DFT results

hybrid DFT (HSE06) predicts that Cs5H4Br(010) surface [C2/m, monoclinic] (film thickness 9.1 Å) has a calculated minimum direct band gap of 3.144 eV.
hybrid DFT (HSE06) gives SrGeSe3(001) surface [C2/m, monoclinic] (film thickness 4.7 Å) a calculated minimum direct band gap of 3.057 eV.
DFT (PBEsol) gives the (11-20) surface of 2H-BaNiO3 [P63/mmc] (5.6 Å film) a calculated minimum direct band gap of 1.008 eV.
hybrid DFT (HSE06) predicts that Ca4InSb(101) surface [P4/mmm, tetragonal] (film thickness 8.6 Å) has a calculated minimum direct band gap of 0.461 eV.
hybrid DFT (HSE06) gives Sn2Pt2SSe7 [Cm] a calculated minimum direct band gap of 1.169 eV and a hole effective mass mh* harmonically averaged over directions of 0.385 m_0.
EV93 predicts that In5Cl3I2(010) surface [C2/m, monoclinic] (film thickness 9.5 Å) has a calculated minimum direct band gap of 2.514 eV.
DFT-LDA gives the (100) surface of Cd5OS4 [I-4m2] (6.1 Å film) (remark: doubtful: the cells may differ in a second way, such as a distortion that only some of them made, so their differences needn't come from the stated change) a calculated minimum direct band gap of 0.906 eV.
DFT-LDA gives GaAlNSb(010) surface [Cc, monoclinic] (film thickness 7.5 Å) a calculated minimum direct band gap of 0.561 eV.
HSE12s gives the (010) surface of Cs2TeO2F4 [C2/m] (6.3 Å film) a calculated minimum direct band gap of 5.688 eV.
hybrid DFT (HSE06) gives a nanosheet of Pb2HgO2Cl2 [C2/m, monoclinic] (1 monolayer) a calculated minimum direct band gap of 4.199 eV.
HISS+SOC gives Mg2TaN3(010) surface [C2/m, monoclinic] (film thickness 13.9 Å) a calculated minimum direct band gap of 1.642 eV.
HSE12 predicts that In5As2Sb3(010) surface [Cm, monoclinic] (film thickness 4.5 Å) has a calculated minimum direct band gap of 2.224 eV. In the lab, bulk InAs0.4Sb0.6 (alloy, F-43m) shows an optical gap of 0.1 eV (298 K, approximate composition of gap minimum; may be raised by Moss-Burstein shift, optical absorption).
hybrid DFT (HSE06) predicts that Pb4SnSe4Te(010) surface [Cm, monoclinic] (film thickness 4.3 Å) has a calculated minimum direct band gap of 1.865 eV. Experimentally, bulk Pb4SnSe4Te (alloy, Fm-3m) has a band gap of 0.14 eV (300 K, handbook value).
HSEsol gives BaAuSbTe3(010) surface [P2_1/m, monoclinic] (film thickness 11.1 Å) a calculated minimum direct band gap of 1.274 eV.
DFT (r2SCAN) predicts that a (010) film of Bi5Sb7 (about 13 Å thick ({11-20} on the underlying hexagonal axes), with As for the outermost Sb) has a calculated minimum direct band gap of 0.350 eV.
HISS predicts that the (010) surface of Ca2CdAsBi [Cmc21] (8.1 Å film) has a calculated minimum direct band gap of 1.215 eV.
hybrid DFT (HSE06) predicts that the (110) surface of SrAsH [P21/m] (9.5 Å film) has a calculated minimum direct band gap of 1.613 eV.
HISS predicts that a (110) thin film of CaSnO3 (≈12-Å-thick layer with the outermost Ca substituted by Ba, indices in the ordered crystal's lattice basis) (remark: doubtful: the cells may differ in a second way, such as a distortion that only some of them made, so their differences needn't come from the stated change) has a calculated minimum direct band gap of 4.419 eV.
HISS predicts that wurtzite-stannite Cu2CdGeSe4 has a calculated minimum direct band gap of 1.448 eV. In experiments on Cu2CdGeSe4 (Pmn21), the band gap is 1.2 eV (orthorhombic).
PBEsol+D3(BJ) predicts that Al2BP2As(11-20) surface [P3m1, trigonal] (film thickness 9.2 Å) has a calculated minimum direct band gap of 0.732 eV.
HSE12s gives Li4SeO5(001) surface [C2/c, monoclinic] (film thickness 11.6 Å) a calculated minimum direct band gap of 5.462 eV.
BLYP predicts that LaCoN3(100) surface [P-1, triclinic] (film thickness 12.1 Å) has a calculated minimum direct band gap of 0.398 eV.
DFT (PBEsol) gives the (100) surface of Pb5S3Se2 [C2/m] (12.2 Å film) a calculated minimum direct band gap of 0.809 eV.
hybrid DFT (HSE06) predicts that BaZnOS(110) surface [Pca2_1, orthorhombic] (film thickness 10.2 Å) has a calculated minimum direct band gap of 3.139 eV.
hybrid DFT (HSE06) predicts that MgZnS2(001) surface [Pnma, orthorhombic] (film thickness 20.6 Å) has a calculated minimum direct band gap of 3.274 eV.
TM predicts that GaAl3P2Sb2 [Cm, monoclinic] has a calculated minimum direct band gap of 0.851 eV.
HSEsol+SOC gives RbAgF2(11-20) surface [R-3m, rhombohedral] (film thickness 12.3 Å) a calculated minimum direct band gap of 4.076 eV.
hybrid DFT (HSE06) gives RaGaAs(11-20) surface [P3m1, trigonal] (film thickness 13.1 Å) a calculated minimum direct band gap of 0.810 eV.
DFT (PBEsol) predicts that the (100) surface of InAlAsSb [Pmn21] (19.5 Å film) has a calculated minimum direct band gap of 0.864 eV.
DFT (r2SCAN) gives ZrSnO4(001) surface [C2/c, monoclinic] (film thickness 3.8 Å) a calculated minimum direct band gap of 3.337 eV.
HISS predicts that La2CoAlO6(11-20) surface [R-3, rhombohedral] (film thickness 8.0 Å) has a calculated minimum direct band gap of 4.094 eV.
HISS predicts that CdHg2Te3 [I-4m2, tetragonal] has a calculated minimum direct band gap of 0.662 eV.